DFT results

| compound | symmetry | functional | result | measured |
|---|---|---|---|---|
| Ta4CoNiAl6 | P2/m | BEEF-vdW | density of states within about 0.4 eV of the Fermi level 0.710 states/eV per atom; energy of mixing from Ta2NiAl3 and Ta2CoAl3 in the R-3m structure 1.457 meV/atom | - |
| AmP | Fm-3m | PBEsol+SOC | density of states within about 0.2 eV of the Fermi level 2.125 states/eV per atom; largest spin moment on one atom 5.631 μB; largest orbital moment on one atom, in size 1.162 μB | - |
| lanthanum(III) iodide | Cmcm, orthorhombic | r²SCAN+D3(BJ) | lattice constant a 4.434 Å; lattice constant b 14.10 Å; lattice constant c 10.09 Å; density 5.469 g/cm³; mean distance to the nearest neighbour 3.248 Å; mean spacing of the layers 7.051 Å | a = 4.37 Å (powder, Debye-Scherrer X-ray diffraction, on the paper's own axes), density 5.63 g/cm³ |
| Ac3O4I | P4/mmm | LDA | calculated widest gap near the Fermi level 2.543 eV; calculated gap between filled and empty levels 2.543 eV | - |